DFT results

1. SrHfO3 (space group Cmcm), on the lattice of SrPtO3: DFT-HSE06 computed minimum direct band gap 4.771 eV; vs observed: SrHfO3 (Pnma): band gap 6.1 eV (film, spectroscopic ellipsometry)